DFT results

| compound | symmetry | theory | result | observed |
|---|---|---|---|---|
| B5AsSb4 | R3m | PET-OMAD-S (machine-learned potential) | polycrystalline shear modulus in the Voigt-Reuss-Hill approximation 71.54 GPa; Hill-averaged Young's modulus 174.3 GPa; second-order elastic constant C11 206.4 GPa; second-order elastic constant C12 51.67 GPa; second-order elastic constant C13 47.01 GPa; second-order elastic constant C33 223.5 GPa | - |
| B20 cobalt monosilicide | P2_13, cubic | r²SCAN | polycrystalline shear modulus in the Voigt-Reuss-Hill approximation 132.4 GPa; Hill-averaged Young's modulus 336.6 GPa; second-order elastic constant C11 416.6 GPa; second-order elastic constant C12 159.8 GPa; second-order elastic constant C44 135.1 GPa; νH 0.271 | C11 = 345.3 GPa (single crystal, 300 K), C12 = 131.3 GPa (single crystal, 300 K), C44 = 115.9 GPa (single crystal, 300 K) |